monoclinic SnF2 (C2/m) / mTASK / theoretical smallest direct gap: 3.527 eV
tetragonal CsNa2BN2 (I4/mmm) / DD-r²SCANH / theoretical smallest direct gap: 4.772 eV
tetragonal CuInSiSe4 (I-4), on the lattice of CuGaSiSe4 / DD-r²SCANH / theoretical smallest direct gap: 2.452 eV
Ag2CdSiS4 (Pmn21), +1.2% biaxial strain in the (010) plane / DD-PBE0 / theoretical smallest direct gap: 2.332 eV [lab value: unstrained Ag2CdSiS4 (Pmn21): band gap 2.56 eV (powder, diffuse reflectance)]